monoclinic PtS$_2$Se$_2$Zr [Pm, no. 6] by r2SCAN+D3(BJ) -> lattice parameter a 5.953 angstrom, cell length b 3.672 angstrom, c 6.039 angstrom, theoretical density 6.397 g/cc, average distance from each atom to its closest neighbor 2.469 angstrom, conventional unit cell angle β 91.97 deg
monoclinic Be$_4$HfSi$_4$Ti$_3$ [P2/m, no. 10], substitutional Nb on the Ti site (NbTi) (site 3 of 3), 1 out of 6 by DFT (PBEsol) -> lattice parameter a 6.349 angstrom, cell length b 3.666 angstrom, c 6.612 angstrom, ⟨d$_{NN}$⟩ (dopant site, 12-fold coordination) 2.673 angstrom, ΔV$_{atom}$/V$_{atom}$ 0.356 %
tetragonal Co$_5$Fe$_3$Pt$_2$ [P4/mmm, no. 123], substitutional Ga on the Fe site (GaFe) (site 1 of 2), 8.33% Ga doping by DFT (PBE) -> lattice parameter a 2.797 angstrom, c 15.75 angstrom, ⟨d$_{NN}$⟩ (dopant site, 8-fold coordination) 2.473 angstrom, ΔV$_{atom}$/V$_{atom}$ 0.098 %
orthorhombic CoFe$_3$NiPd [Amm2, no. 38] by DFT-LDA -> lattice parameter a 3.538 angstrom, cell length b 3.584 angstrom, c 10.59 angstrom, theoretical density 9.687 g/cc, average distance from each atom to its closest neighbor 2.450 angstrom, separation of the closest pair of atoms 2.409 angstrom
hexagonal N$_3$Nb$_2$Ta [P$\bar{6}$m2, no. 187] by DFT (PBE) -> lattice parameter a 2.957 angstrom, c 8.667 angstrom
rhombohedral C$_2$SiW [R3m, no. 160], substitutional N on the C site (NC) (4-fold site), 1 out of 14 by r2SCAN meta-GGA -> lattice parameter a 3.092 angstrom, c 16.75 angstrom, ⟨d$_{NN}$⟩ (dopant site, 4-fold coordination) 1.987 angstrom, ΔV$_{atom}$/V$_{atom}$ -0.682 %
tetragonal Ba$_3$Si$_4$ [P4$_2$/mnm, no. 136] by DFT (PBEsol) -> lattice parameter a 8.388 angstrom, c 11.80 angstrom; vs lab value: a = 8.523, c = 11.832 Å
tetragonal CuO$_4$Sn$_3$ [P4mm, no. 99], substitutional Bi on the Cu site (BiCu), 1 out of 4 by rev-vdW-DF2 -> lattice parameter a 3.861 angstrom, c 9.452 angstrom, ⟨d$_{NN}$⟩ (dopant site, 4-fold coordination) 2.238 angstrom, ΔV$_{atom}$/V$_{atom}$ 5.637 %
tetragonal AlHf$_2$O$_8$V [I$\bar{4}$, no. 82] by DFT (PBE) -> lattice parameter a 4.889 angstrom, c 10.45 angstrom
L21 AlMn$_2$V by DFT (PBEsol) (remark: doubtful) -> lattice parameter a 5.741 angstrom, theoretical density 6.592 g/cc, average distance from each atom to its closest neighbor 2.486 angstrom, separation of the closest pair of atoms 2.486 angstrom; vs lab value: a = 5.875 Å (L21)
CdSnF6 [R-3] by DFT (PBE) -> lattice parameter a 5.578 angstrom, c 14.85 angstrom; vs lab value: a = 5.37, c = 14.47 Å (diffraction)
trigonal CdMgTe$_3$Zn [P3m1, no. 156], substitutional Sb on the Te site (SbTe) (next to 4 Cd), 1 out of 18 by r2SCAN meta-GGA -> lattice parameter a 4.478 angstrom, c 22.41 angstrom, ⟨d$_{NN}$⟩ (dopant site, 4-fold coordination) 2.759 angstrom, ΔV$_{atom}$/V$_{atom}$ -0.271 %